Task: estimate the r2SCAN+D4 result for C₄H₈N₂O₃ in P2₁, #4 (P = 3 GPa).
Answer: atomic volume 7 A^3/atom
As measured, C4H8N2O3 (P21) at ambient pressure has a volume of 8.03 Å³/atom (90 K, diffraction).

Q: What does r2SCAN give for Ga₆AsP₅ in R3, #146?
A: The calculated density is 4.350 g/cm^3, the mean NN distance is 2.364 Å, the unit-cell edge length a is 6.694 Å, the c is 19.13 Å and the mean bond length between the P site and its 4 nearest neighbours is 2.364 Å.

Q: What does r2SCAN give for Cu₇Rh in Fm3̄m, #225?
A: The atomic volume is 12 A^3/atom.

Task: estimate the PBEsol result for In₄Pd₂Sc₃ in P6̄, #174.
Answer: D(E) averaged from about 0.2 eV below to about 0.2 eV above EF 0.372 states/eV per atom, shear modulus (VRH average) 51.65 GPa, polycrystalline Young's modulus (Hill) 131.2 GPa, elastic modulus C11 168.5 GPa, elastic modulus C12 62.80 GPa and elastic modulus C13 71.87 GPa

Q: What does HSE06 give for BiBa₂Br in R3̄m, #166 (biaxially strained by -3% in the (0001) plane, cell otherwise fixed)?
A: The calculated smallest direct gap is 1.366 eV and the mean biaxial stress (tension positive) is -1.886 GPa.

Task: estimate the PBE0 result for Al₁₀MgO₁₆ in R3m, #160 (uniaxially strained by -0.8% along [11̄00]).
Answer: calculated smallest direct gap 7.497 eV

Q: What does HISS+SOC give for h-ditungsten trinitride?
A: The D(E) averaged from about 0.2 eV below to about 0.2 eV above EF is 0.269 states/eV per atom.

Q: What does PET-OMat-S+D3(BJ) (machine-learned potential) give for ordered In₀.₅Al₀.₅Cl₃ in C2, #5?
A: The B0 is 18 GPa.

Q: What does r2SCAN give for Hg₃CdBe₃S₇ in R3m, #160 (uniaxially strained by -1% along [0001])?
A: The hole eff. mass (directional harmonic avg.) is 0.388 m_e, the strain energy is 0.835 meV/atom and the axial stress under uniaxial loading (tensile positive) is -1.261 GPa.

Task: estimate the PBEsol result for Cd₄PbSe₅ in Imm2, #44 (uniaxially strained by -3% along [001]).
Answer: strain energy 1.385 meV/atom and axial stress under uniaxial loading (tensile positive) -0.428 GPa

Q: What does r2SCAN give for Sc5SiTe4 in I4/m (+3% biaxial strain in the (001) plane)?
A: The strain along the (001) plane normal is -1.059 %.

Q: What does LDA give for SnSi₅CGe₅ in P3m1, #156 (remark: doubtful: it includes the strain energy of another functional's geometry)?
A: The formation energy is 0.3 eV/atom.

Q: What does HSE06 give for Sc4P3S in Cmmm (+0.8% biaxial strain in the (100) plane)?
A: The calculated band gap Eg is 0.0 eV.

Task: estimate the RPA@r2SCAN result for CaRb₂H₄ in I4/mmm, #139 (remark: doubtful: it includes the strain energy of another functional's geometry).
Answer: formation energy -0.4 eV/atom

Q: What does rev-vdW-DF2 give for ReNbS4 in R3m (on the lattice of ReVS4)?
A: The mean NN distance is 2.420 Å and the mean bond length between the Nb site and its 6 nearest neighbours is 2.444 Å.

Task: estimate the PBEsol result for PuRuB4 in Cmmm (+3% uniaxial strain along [010]) (remark: not the ground state).
Answer: D(E) averaged from about 0.4 eV below to about 0.4 eV above EF 0.869 states/eV per atom, degree of spin polarisation around EF 69.14 %, maximum local spin moment 4.164 Bohr magnetons, strain energy 12.70 meV/atom and axial stress under uniaxial loading (tensile positive) 13.27 GPa

Q: What does LDA give for ordered Ga₀.₅Al₀.₅P in P3m1, #156 ((0001) biaxial strain, ε = -2%)?
A: The atomic volume is 19 A^3/atom.

Q: What does r2SCAN give for orthorhombic copper germanide (uniaxially strained by +1.6% along [010])?
A: The atomic volume is 12 A^3/atom.

Q: What does PBEsol give for TaSn₂ScO₆ in Fm3̄m, #225?
A: The hole eff. mass (directional harmonic avg.) is 0.372 m_e.

Q: What does PBEsol give for In₂Bi₂AgAu₃ in Pmmm, #47?
A: The unit-cell edge length a is 4.624 Å, the lattice constant b is 4.677 Å, the c is 8.004 Å, the calculated density is 12.91 g/cm^3 and the mean NN distance is 3.048 Å.

Q: What does PBEsol+DMFT give for delafossite MnCuO₂ in R3̄m, #166?
A: The largest screened d-shell local moment in the paramagnetic phase is 3.929 Bohr magnetons and the largest equal-time local magnetic moment of any d shell is 4.006 Bohr magnetons.

Task: estimate the r2SCAN result for Sn₄Pd₄EuSr in P4mm, #99.
Answer: degree of spin polarisation around EF 40.02 % and maximum local spin moment 6.488 Bohr magnetons

Q: What does WC give for Zn₆AgBa in P4/mmm, #123?
A: The D(E) averaged from about 0.2 eV below to about 0.2 eV above EF is 0.496 states/eV per atom.

Task: estimate the MACE-MPA-0 (machine-learned potential) result for Hf4N2O5 in I4cm.
Answer: B0 215 GPa